Simulation summary

BiNbO4 (Cmc21); HSE06, of the electrons alone, at long wavelengths; birefringence 0.116; refractive index 2.306
PbHgBr4 (C2/m); r²SCAN+rVV10; static permittivity 17
YNbO4 (I41/amd); DFT-HSE06; net moment 0.0 μB per atom
Bi2O2S (Pnnm); an optimally tuned hybrid (PBE-based, with a spin-orbit correction); calculated excess of the least direct gap over the band gap, by the optimally tuned hybrid 0.40 eV
Ti2AlN (P63/mmc); PBEsol, fully quasi-harmonic; mean linear thermal expansion at 300 K in the full quasi-harmonic approximation by PBEsol 7.6 10⁻⁶/K [lab value: linear thermal expansion coefficient = 8.8 10⁻⁶/K (polycrystal, 298 to 1573 K, dilatometry)]
Tl3VO4 (P-3); r²SCAN+rVV10; net moment 0.0 μB per atom
LiMoS2 (P-1); DFT-r2SCAN; volume 15 Å³ per atom [lab value: volume = 15.02 Å³/atom (diffraction)]
PbZrO3 (R-3c); DFT-r2SCAN; energy of formation -2.7 eV per atom
MgCuSn3P5 (C2); r²SCAN+rVV10; net moment 0.0 μB per atom
CaZn2SiH2 (P-3m1); DFT-r2SCAN; net moment 0.0 μB per atom
NaLi6TaO6 (R-3m); DFT-r2SCAN; calculated least direct gap 4.58 eV
AuGaSiSe4 (I-4); DFT-r2SCAN; density 5.80 g/cm³; cohesive energy 3.45 eV/atom